Computed values

Zr4Co3Ga (P4/mmm) was studied in PBEsol, where its V/N equals 16.2 Å³/atom. Within MS-PBEl, TaTiCo2 (No. 123) (1 + 1 superlattice) (remark: doubtful) is found to have a V/N of 13.9 Å³/atom. Within PBEsol, CoPtNi (No. 187) is found to have a V/N of 12.2 Å³/atom. Within PBEsol, Mo2Ni3Pt3 (No. 166) (2 + 2 superlattice) is found to have a V/N of 13.4 Å³/atom. An isolated sheet of Ga2TeSe (two layers, turned 180°, Se over a hollow) was studied in r2SCAN (remark: doubtful), where its electron affinity equals 3.67 eV. Within HSE12, MgPtAl (No. 194) is found to have a computed band gap of 0.00 eV. Hf4PdCu (No. 65) was studied in r2SCAN, where its V/N equals 18.9 Å³/atom. BiInAsP (No. 160) (2 + 2 superlattice) was studied in r2SCAN (remark: doubtful: it includes the strain energy of another functional's geometry), where its heat of formation equals 0.08 eV per atom. Within r2SCAN, TiVB2 (No. 12) (4 + 4 superlattice) is found to have a heat of formation of -0.87 eV per atom. L12 Pt3Ga was studied in WC, where its mean density of states in a window of roughly ±0.4 eV centred on EF equals 0.592 states/eV per atom. As measured, CuInTe2 (I-42d) has a hole mass of 0.78 m_e (single crystal, density-of-states mass from hole concentration against temperature). CuInTe2 (Pmn21) was studied in HSE06, where its direction-averaged hole mass mh (harmonic mean) equals 0.401 m_e. TaNbN2 (No. 57) (2 + 2 superlattice) was studied in PBEsol, where its θD from the mean sound velocity equals 647.0 K.